Computed values

| Compound | Symmetry | System | Theory | Remark | Result | lab value |
|---|---|---|---|---|---|---|
| YTaO4 (yttrium tantalate) | No. 65 | - | SevenNet-l3i5 (machine-learned potential) | - | isotropic shear modulus μ (Hill approximation) 72.29 GPa; Young's modulus E in the Hill approximation 190.2 GPa; νH 0.316; longitudinal wave velocity of the polycrystalline aggregate 6.296 km s⁻¹; transverse acoustic velocity vT in polycrystalline form 3.269 km s⁻¹; Debye temperature from elastic wave velocities 455.7 K | YTaO4 (P2/c): Young's modulus = 182 GPa (film, nanoindentation) |
| MgZnO2 | P3m1 | +1% biaxial strain in the (0001) plane | PBE0@PBE | - | computed direct gap Eg,dir 4.090 eV | MgZnO2 (alloy, P63mc): band gap = 4.5 eV (film) |
| anatase (titania) | - | uniaxial [001] strain of +2% | PET-OMAD-S (machine-learned potential) | without LO-TO splitting | ω_max(Γ) 622 cm^-1 | unstrained TiO2 (anatase, I41/amd): highest zone-centre phonon = 639 cm⁻¹ (powder, Raman) |
| NaScHf2O6 | No. 121 | at 8 GPa | GGA-PBE | - | hole conductivity effective mass (directional harmonic mean) 1.222 mₑ | - |
| CoRh2Ni3Al6 | No. 25 | - | SevenNet-0 (machine-learned potential) | - | average volume per atom 12.6 Å³ per atom | - |
| 1T-platinum(IV) sulfide | No. 164 | - | optB88-vdW | - | bulk modulus B 54 GPa | - |
| InS (indium monosulfide) | - | 2D slab, lattice fixed to that of InSe | PET-OMAD-S+D3(BJ) (machine-learned potential) | - | lowest zone-center optical phonon frequency (negative if imaginary) 41.99 cm^-1 | - |
| SiSSe | No. 156 | - | PET-OMat-S+D3(BJ) (machine-learned potential) | - | C44 9.64 GPa; νH 0.284 | - |